First-principles data

GaAsP2Se6 (No. 4) by PBE0@PBE => calculated minimum vertical band gap 1.641 eV
InGaZnO4 (indium gallium zinc oxide) (No. 160), -1% uniaxial strain along [11-20] by PBEsol => average transverse strain 0.349 %
LaScO3 (P3m1), on the lattice of LaLuO3 by PBEsol => calculated band gap 3.39 eV; vs experiment: unstrained LaScO3 (Pnma): band gap 6.0 eV (onset of optical conductivity)
Li2HfO3 (lithium metahafnate) (No. 12), +2% biaxial strain in the (001) plane by GW (G0W0 from PBEsol) => calculated band gap 6.24 eV
SnO (stannous oxide), two-dimensional structure by HSE06 => EA 2.66 eV
zinc-blende InP (F-43m), -1.5% uniaxial strain along [110] by Vashishta (force field) => lowest ω_opt(Γ) (< 0 if imaginary) 323.0 cm-1
ZrCoP (No. 216) by PBE => lowest ω_opt(Γ) (< 0 if imaginary) 257.2 cm-1
Ba3HfZr2O9 (No. 123) by r²SCAN (remark: doubtful) => harmonic mean of the directional hole effective masses 1.267 m0